Computed values

1. Ba3ZnN2O [P4/mmm]: HSE (remark: without LO-TO splitting) top optical phonon 645 cm-1
2. Mg2PbZnSe4 [I-42m], cell parameters taken from Mg2HgZnSe4: PET-MAD-S 1.6+D3(BJ) (machine-learned potential) (remark: without LO-TO splitting) top optical phonon 311 cm-1
3. Ga3Al2BAs6 [P3m1]: LDA (remark: without LO-TO splitting) top optical phonon 637 cm-1
4. ScBiO4 [C2/c]: GGA-PBEsol (remark: without LO-TO splitting) top optical phonon 628 cm-1
5. Sc2NbGaC [P4/mmm]: GGA-PBEsol (remark: without LO-TO splitting) top optical phonon 655 cm-1
6. TiTaCo2Si2 [Amm2]: GGA-PBEsol (remark: without LO-TO splitting) top optical phonon 431 cm-1
7. Sc2GeSe [P6_3/mmc], cell parameters taken from Sc2GeTe: HSE (remark: without LO-TO splitting) top optical phonon 276 cm-1
8. RbTlGeCl5Br [Imm2]: r²SCAN (remark: without LO-TO splitting) top optical phonon 304 cm-1
9. TiAgZnAl [Pmmm]: r²SCAN (remark: without LO-TO splitting) top optical phonon 337 cm-1
10. Pt2Zn4AlSi [P-6m2]: SevenNet-l3i5 (machine-learned potential) (remark: without LO-TO splitting) top optical phonon 330 cm-1
11. B5N4P [Imm2]: PET-OMAD-S (machine-learned potential) (remark: without LO-TO splitting) top optical phonon 1098 cm-1
12. BaCdPb [P6_3/mmc]: WC (remark: doubtful: it relaxed to a cell whose proportions differ from the given one's by over 8%; without LO-TO splitting) top optical phonon 134 cm-1
13. LiCa2AgBr6 [R3], +4.5% axial strain along [1-100] at fixed cross-section: PET-OMat-S (machine-learned potential) (remark: without LO-TO splitting) top optical phonon 204 cm-1
14. GaAlP2 [P-4m2]: r²SCAN (remark: without LO-TO splitting) top optical phonon 440 cm-1
15. ZrCuIn5 [P4/mmm]: GGA-PBEsol (remark: without LO-TO splitting) top optical phonon 183 cm-1
16. wurtz-stannite ZnAg2SiS4: GGA-PBEsol (remark: without LO-TO splitting) top optical phonon 519 cm-1
17. ordered CdS0.25Se0.75 [R3m], -1% biaxial strain parallel to (0001): HSE (remark: without LO-TO splitting) top optical phonon 277 cm-1
18. NbOsSb [F-43m]: GGA-PBEsol (remark: without LO-TO splitting) top optical phonon 200 cm-1
19. Ba3OS2 [P-3m1], +2.4% uniaxial strain along [1-100], other dimensions held: GGA-PBEsol (remark: without LO-TO splitting) top optical phonon 287 cm-1
20. AuCuSb [F-43m], on the lattice of AuSnSb: r²SCAN (remark: without LO-TO splitting) top optical phonon 69 cm-1
21. InS [P63/mmc]: LDA (remark: without LO-TO splitting) top optical phonon 294 cm-1; vs expt.: InS (Pnnm): highest zone-centre phonon 317.6 cm⁻¹ (single crystal, 300 K, Raman scattering)
22. PdCuSbO [P4/nmm]: GGA-PBEsol (remark: without LO-TO splitting) top optical phonon 518 cm-1
23. Au2B [Pnnm]: r²SCAN (remark: without LO-TO splitting) top optical phonon 531 cm-1
24. SrNiZnGa [R3m], cell parameters taken from SrAgZnGa: BEEF-vdW (remark: without LO-TO splitting) top optical phonon 139 cm-1
25. In4GaAs3Sb2 [R3m], at 3 GPa: N12 (remark: without LO-TO splitting) top optical phonon 231 cm-1
26. ZnLaPt2Al2 [P-3m1]: SevenNet-l3i5 (machine-learned potential) (remark: without LO-TO splitting) top optical phonon 275 cm-1
27. ordered MgMnSi0.75Ge0.25 [I4mm], uniaxial strain ∥ [110]: +1%: GGA-PBEsol (remark: not the ground state; without LO-TO splitting) top optical phonon 376 cm-1
28. Mg3Zn4S7 [R3m]: GGA-PBEsol (remark: without LO-TO splitting) top optical phonon 412 cm-1
29. Rb2CaCl2I2 [I4/mmm], -1% biaxial strain in the (001) plane: GGA-PBEsol (remark: without LO-TO splitting) top optical phonon 298 cm-1
30. BSi2P [I-42d]: HSE (remark: without LO-TO splitting) top optical phonon 780 cm-1
31. scheelite-type YVO4 [I41/a]: GGA-PBEsol (remark: without LO-TO splitting) top optical phonon 832 cm-1; vs expt.: highest zone-centre phonon 829.4 cm⁻¹ (Raman scattering)
32. Pb4HgSTe4 [R3m]: PET-OMAD-S (machine-learned potential) (remark: without LO-TO splitting) top optical phonon 174 cm-1